DFT results

HfTaNbC3 (space group Imm2) by r²SCAN => a-axis length 3.197 Å, b lattice parameter 4.524 Å, cell parameter along the c axis 9.592 Å, ρ 11.69 g/cm^3, mean nearest-neighbor separation 2.248 Å, min. internuclear distance 2.233 Å
FeB-type titanium monosilicide, germanium atom occupying a silicon lattice site (Ge(Si)), 1 in 16 by GGA-PBE => a-axis length 6.549 Å, b lattice parameter 3.653 Å, cell parameter along the c axis 5.016 Å, average bond length at the dopant site (9 nearest neighbors) 2.617 Å, atomic volume change ΔΩ/Ω_0 0.522 %
SiGe3N4O2 (space group P1), carbon atom occupying a nitrogen lattice site (C(N)) (site 2 of 4), 1 in 12 by GGA-PBE => a-axis length 5.144 Å, b lattice parameter 5.495 Å, cell parameter along the c axis 5.472 Å, average bond length at the dopant site (3 nearest neighbors) 1.883 Å, atomic volume change ΔΩ/Ω_0 1.203 %
RbNaH2O2 (space group Pm), nitrogen atom occupying an oxygen lattice site (N(O)) (6-fold site), 1 in 12 by GGA-PBEsol => a-axis length 4.221 Å, b lattice parameter 4.042 Å, cell parameter along the c axis 5.867 Å, avg. dopant–NN distance 1.048 Å, atomic volume change ΔΩ/Ω_0 0.264 %
Co3NiSi8 (space group Cmmm), germanium atom occupying a silicon lattice site (Ge(Si)) (next to 2 Co and 2 Ni), 12.5% Ge by GGA-PBEsol => a-axis length 7.585 Å, b lattice parameter 10.71 Å, cell parameter along the c axis 3.779 Å, average bond length at the dopant site (4 nearest neighbors) 2.345 Å, atomic volume change ΔΩ/Ω_0 1.847 %
ordered Sn0.0625Ge0.9375 (space group Cm), boron atom occupying a germanium lattice site (B(Ge)) (site 9 of 15), 1 in 30 by GGA-PBE => a-axis length 15.11 Å, b lattice parameter 4.035 Å, cell parameter along the c axis 14.06 Å, average bond length at the dopant site (4 nearest neighbors) 2.168 Å, atomic volume change ΔΩ/Ω_0 -3.465 %
ordered In1.5Ga0.5O3 (space group R3) by GGA-PBEsol => a-axis length 5.387 Å, cell parameter along the c axis 14.22 Å, ρ 7.113 g/cm^3, mean nearest-neighbor separation 2.048 Å, mean bond length at the In site for 6-fold coordination 2.190 Å
ordered Cd0.25Zn0.75O (space group Pm), copper atom occupying a zinc lattice site (Cu(Zn)) (site 1 of 3), 1 in 12 by GGA-PBEsol => a-axis length 5.329 Å, b lattice parameter 3.290 Å, cell parameter along the c axis 5.820 Å, average bond length at the dopant site (4 nearest neighbors) 1.983 Å, atomic volume change ΔΩ/Ω_0 -0.171 %
α-AgF2 (space group Pbca) by PBE+D3(BJ) => a-axis length 5.247 Å, b lattice parameter 5.672 Å, cell parameter along the c axis 5.811 Å, ρ 5.601 g/cm^3, mean nearest-neighbor separation 2.106 Å, average spacing between adjacent layers 2.906 Å [experiment: a = 5.101, b = 5.568, c = 5.831 Å (diffraction, on the paper's own axes), density 5.942 g/cm³ (293 K)]
GeSb2Se2Te2, bismuth atom occupying a tellurium lattice site (Bi(Te)) (3-fold site) in a sheet, 1 in 8 by GGA-PBE => a-axis length 4.152 Å, height difference Δz between the highest and lowest atoms 10.88 Å, average bond length at the dopant site (3 nearest neighbors) 2.825 Å, relative change in area per atom 0.417 %
GeSiO4 (space group C2) by GGA-PBE => a-axis length 9.014 Å, b lattice parameter 5.038 Å, cell parameter along the c axis 9.037 Å, ρ 2.879 g/cm^3, mean nearest-neighbor separation 1.662 Å, lattice angle β of the conventional cell 112.2 °
Ge7Si5 (space group P3m1) by r²SCAN => a-axis length 3.919 Å, cell parameter along the c axis 19.44 Å
BaPbTi2O6 (space group Pmm2), N substituting for O (site 4 of 4), 8.33% N by GGA-PBEsol => a-axis length 3.881 Å, b lattice parameter 7.829 Å, cell parameter along the c axis 4.274 Å, average bond length at the dopant site (2 nearest neighbors) 2.012 Å, atomic volume change ΔΩ/Ω_0 2.768 %
InS (indium monosulfide), sheet by GGA-PBEsol => a-axis length 3.842 Å, mean nearest-neighbor separation 2.517 Å, height difference Δz between the highest and lowest atoms 5.157 Å, mean bond length at the In site for 4-fold coordination 2.582 Å
SnSiO4 (space group Cmmm), Bi substituting for Sn, 1 in 4 by r²SCAN => a-axis length 6.323 Å, b lattice parameter 6.505 Å, cell parameter along the c axis 2.990 Å, average bond length at the dopant site (6 nearest neighbors) 2.163 Å, atomic volume change ΔΩ/Ω_0 3.717 %
YZnAsO (space group P4/nmm) by GGA-PBE => a-axis length 3.965 Å, cell parameter along the c axis 8.938 Å [experiment: a = 3.942, c = 8.84 Å (single crystal, single-crystal X-ray diffraction)]